First-principles data

Formula  Space group  Case  Functional  Remark  Result  observed
Cs$_2$MgCdAg$_2$S$_4$  C222  -  DFT (LDA)  -  average electron effective mass 0.36 m_0  -
Sb$_2$SSe$_2$  C2/m  at 0.5 GPa  mTASK  -  average electron effective mass 0.24 m_0  -
L12 Fe$_3$Ga  -  -  DFT (LDA)  -  V/N 11 Å^3/atom  volume = 12.45 Å³/atom (diffraction)
TaV$_2$C$_2$ (tantalum vanadium carbide)  Cmc2$_1$  -  DFT (LDA)  doubtful: it includes the strain energy of another functional's geometry  E$_f$ -0.5 eV/atom  -
L10 AuCu  P4/mmm  -4.5% biaxial strain in the (100) plane  r²SCAN+SOC  doubtful  E$_{strained}$ − E$_{unstrained}$ 13.14 meV per atom  -
Ag5PdSn2  R3m  -  PET-OMat-S (machine-learned potential)  -  lowest q = 0 optical phonon frequency ν$_{opt}$ (minus sign if imaginary) 34.10 1/cm  -
Cs$_3$PSeS$_2$  Cc  -  DFT (PBEsol)  -  relative energy taking the Cm atomic ordering with 67% unlike-species pairs as zero -0.873 meV per atom  -
Ca$_3$MgS$_4$ (calcium magnesium sulfide)  Cmmm  -  GW (G₀W₀@r²SCAN)  -  E$_{onset}$ (α = 10 μm⁻¹) 5.540 eV; reflectance at 589 nm 12.80 %; n at 589 nm 2.114; imaginary part of the refractive index at 589 nm 0.000; n at 193 nm 3.077; imaginary part of the refractive index at 193 nm 0.871  -
CsScSSe  R3m  -  SevenNet-l3i5 (machine-learned potential)  -  VRH shear modulus G 22.17 GPa; modulus of elasticity (Hill average) 56.24 GPa; C$_{11}$ 71.62 GPa; C$_{12}$ 24.21 GPa; C$_{13}$ 23.90 GPa; C$_{33}$ 76.55 GPa  -
SrPdAs  P-6m2  -  hybrid DFT (HSE06)  -  average electron speed at the Fermi level 7.884 10⁵ m/s  -
Pt$_9$LiAg$_2$ intermetallic  P$\bar{3}$m1  -  DFT (PBEsol)  -  mean density of states in a window of roughly ±0.4 eV centred on E$_F$ 0.784 states/eV per atom  -
Nb3TeI7  P3m1  -1.6% uniaxial strain along [11-20]  r²SCAN+D3(BJ)  -  V/N 32 Å^3/atom  -